{"formula": "Br2 Cd1", "sg": "R-3m", "xc": "HSE06+D3(BJ)", "calculated band-gap energy [eV]": 4.09}
{"formula": "Cs2PtCl6", "sg": "Fm-3m", "measured": "optical gap 2.16 eV (powder)", "xc": "DFT-HSE06", "calculated band-gap energy [eV]": 3.60}
{"formula": "BaO2", "sg": "Cmcm", "case": "-3.6% uniaxial strain along [010]", "xc": "B3LYP", "remark": "doubtful: the k-points may have missed a band edge, or a crossing of bands", "calculated band-gap energy [eV]": 4.61}
{"formula": "Mo1 Zr3", "sg": "Immm", "xc": "revTPSS", "calculated band-gap energy [eV]": 0.00}
{"formula": "Ag1 Ir5", "sg": "P4/mmm", "xc": "HSEsol", "calculated band-gap energy [eV]": 0.00}
{"formula": "ordered KTe₀.₅Se₁.₅", "sg": "Cc", "xc": "DFT-HSE06", "calculated band-gap energy [eV]": 2.65}
{"formula": "Ag2HgGeTe2Se2", "sg": "C2", "xc": "r²SCANh", "calculated band-gap energy [eV]": 0.45}
{"formula": "Bi1 Na1 O6 Zr2", "sg": "Imm2", "xc": "DFT-HSE06", "calculated band-gap energy [eV]": 4.28}
{"formula": "Al4AsSb3", "sg": "Amm2", "xc": "optB86b-vdW", "calculated band-gap energy [eV]": 0.46}
{"formula": "Cu4 In2 La1", "sg": "I4/mmm", "xc": "DFT-r2SCAN", "calculated band-gap energy [eV]": 0.00}
{"formula": "Hf1 Nb2 Ta2", "sg": "P-1", "xc": "DFT (LDA)", "calculated band-gap energy [eV]": 0.00}
{"formula": "Rb3Al2GaBi3H3", "sg": "R3", "xc": "DFT-HSE06", "calculated band-gap energy [eV]": 0.88}